| Crystal | Symmetry | Case | experiment | Functional | V/N [A^3/atom] |
|---|---|---|---|---|---|
| Ge2In2O7 | C2/m | at 9 gigapascals | Ge2In2O7 (C2/m) at ambient pressure: volume = 12.73 Å³/atom (300 K, diffraction) | PBEsol | 12.2 |
| Si6V2W | C222 | under uniaxial strain of -2% in the [001] direction | - | MACE-MPA-0 (machine-learned potential) | 12.8 |
| AsCs2F6Rb | Fm-3m | (110)-plane biaxial strain: +1.2% | - | PBEsol | 21.0 |
| Ge4Ni3SnY2 | P-4m2 | - | - | PBEsol | 16.9 |